[r2SCAN+rVV10] K2P2S6 in Immm, (110) surface: E_surf = 0.16 J m-2
[r2SCAN] L12 Rh3Ta: density = 14.10 g/cc, energy relative to competing phases = -104 meV per atom, cohesive energy per atom = 6.72 eV per atom, total DOS at the Fermi energy = 0.47 per eV per atom
[diffusion Monte Carlo on cohesion (with LDA's fixed nodes, against r2SCAN)] rhombohedral yttrium scandium oxide (Y3ScO6) in R-3, #148: diffusion Monte Carlo correction to the cohesive energy = 0.09 eV per atom
[r2SCAN] trigonal intermetallic Ti2Mn4Al3 in P-3m1, #164, nonmagnetic calculation: density = 5.70 g/cc, cohesive energy per atom = 3.79 eV per atom, total DOS at the Fermi energy = 1.534 per eV per atom
[HSE06] walstromite (BaCa2O9Si3): calculated band gap = 6.58 eV
[r2SCAN+DMFT at 600 K with a fixed double counting, paramagnetic] Heusler Co2FeSn in Fm-3m, double counting: fixed, kelvin: 600: Eg (DMFT, paramagnetic) = 0.0 eV, DMFT long-time local moment along one axis in the paramagnetic state, maximum over sites = 2.60 Bohr magnetons, largest single-axis instantaneous local moment from dynamical mean-field theory = 2.82 Bohr magnetons
[r2SCAN] rhombohedral HfLi2O6Te in R3, #146: density = 6.52 g/cc, energy relative to competing phases = -9 meV per atom, cohesive energy per atom = 5.21 eV per atom
[r2SCAN+U] tetragonal Ca8CoO28Si8Zn3 in P-4, #81 (remark: the magnetic order is undecided): net magnetic moment μ = 0.06 μ_B/atom
[r2SCAN] monoclinic hafnium zirconium nitride (HfZr5N6) in C2/m, #12: calculated band gap = 0.00 eV
[r2SCAN+U+rVV10] Tl2Ni(H2P2O7)2·2H2O in P-1: density = 4.06 g/cc, energy relative to competing phases = -5 meV per atom
[r2SCAN+U] trigonal magnesium manganese fluoride (Mg2MnF6) in P-31m, #162: enthalpy of formation = -3.53 eV per atom
[HSE06] orthorhombic chromium oxide (CrO2) in Pnma, #62: largest atomic magnetic moment = 1.76 Bohr magnetons, saturation magnetic polarisation Js = 0.75 T, FM stabilisation energy against the most favourable competing order = 28 meV per magnetic atom; vs experiment: CrO2 (P42/mnm): saturation magnetisation = 0.647 T (298 K)
[r2SCAN] orthorhombic intermetallic MnCo4Al3 in Pmmm, #47: enthalpy of formation = -0.43 eV per atom
[HSE06] Os2Si3 in P-4c2: enthalpy of formation = -0.54 eV per atom; vs experiment: Os2Si3 (Pbcn): formation enthalpy = -49.5 kcal/mol (298 K)
[r2SCAN] coesite (O2Si), (1 3 -1) surface: E_surf = 2.09 J m-2; vs experiment: O2Si (phase not stated): mean surface energy = 0.287 J/m²
[HSE06 with spin-orbit coupling] tetragonal intermetallic Sr2Bi in I4/mmm, #139: calculated band gap = 0.00 eV
[r2SCAN] hexagonal titanium vanadium germanide (Ti3V2Ge3) in P6_3/mcm, #193: r²SCAN-calculated μ_0M_s = 0.00 T
[HSE06] orthorhombic Bi2O2S in Pnnm, #58: calculated Eg (direct) = 2.04 eV
[optB86b-vdW] monoclinic copper tin arsenide (CuSn2As3) in Cc, #9: net magnetic moment μ = 0.00 μ_B/atom
[r2SCAN] hexagonal intermetallic Zr3Ti2Ga3 in P6_3/mcm, #193: average volume per atom = 18.7 A^3/atom; vs experiment: volume = 18.94 Å³/atom (diffraction)
[r2SCAN+rVV10] alpha-BaZn2As2 in Pnma: B0 = 62 GPa
[HSE06] EuHfF7 in P21/m: calculated Eg (direct) = 5.16 eV
[r2SCAN+rVV10] trigonal Cs3O6PrSb2 in P-3m1, #164 (remark: 4f moments left out): net magnetic moment μ = 0.00 μ_B/atom
[derived from DFT (r2SCAN)] monoclinic Ag2HgS3SeSi in Cm, #8: band gap of the r2SCAN starting point for G0W0 = 0.68 eV